Computed values

r2SCAN predicts that monoclinic strontium tin iodide Sr₄SnI₄ (C2/m) has a net magnetic moment of 0.0 μB/atom.
r2SCAN predicts that In2ZrI6 (P21/c) has a calculated band gap of 1.6 eV.
r2SCAN predicts that monoclinic lithium lanthanum molybdenum oxide LiLa₂MoO₆ (P2₁/c) has a density of 6.32 g/cm³, an energy above competing phases of 16 meV/atom and a cohesive energy of 6.22 eV/atom.
r2SCAN+rVV10 gives monoclinic MnCrSBr₂ (Cm) a formation energy of -1.0 eV/atom.
r2SCAN+rVV10 gives La2FeCrO6 (P21/c) a net magnetic moment of 0.2 μB/atom.
PBE predicts that cubic thulium iridium boride TmIr₃B (Pm-3m) has a volume of 15 Å³/atom.
r2SCAN predicts that tetragonal Ce₂AuN₂Br (P4/nmm) has a bulk modulus of 38 GPa.
r2SCAN predicts that orthorhombic KMn₄AsS₃ (Amm2) has a net magnetic moment of 0.0 μB/atom.
r2SCAN+rVV10 gives tetragonal cobalt manganite (CoMn₂O₄) (I4₁/amd) a formation energy of -1.9 eV/atom.
DD-RSH-CAM with spin-orbit coupling predicts that trigonal Mg₂AlSbSe₅ (P3m1) has a calculated excess of the least direct gap over the band gap by DD-RSH-CAM of 0.28 eV.
r2SCAN predicts that orthorhombic manganese tin antimonide Mn₂SnSb (Pmmn) has a net magnetic moment of 1.7 μB/atom.
r2SCAN gives KXeTeF7 (Cmcm) a volume of 21 Å³/atom.
rev-vdW-DF2 gives rhombohedral Pb₅S₄I₂ (R-3m) a formation energy of -0.6 eV/atom.
PBE gives Sc3Nb2Ni15 (R-3m) a net magnetic moment of 0.0 μB/atom.
PBE gives tetragonal barium sulfate (BaSO₄) (I-42m) a volume of 17 Å³/atom. Experimentally, BaSO4 (Pnma) has a volume of 14.45 Å³/atom (diffraction).
HSEsol gives monoclinic lutetium scandium chloride LuScCl₃ (C2/m) a calculated least direct gap of 1.46 eV, a density of 4.42 g/cm³ and an energy above competing phases of -14 meV/atom.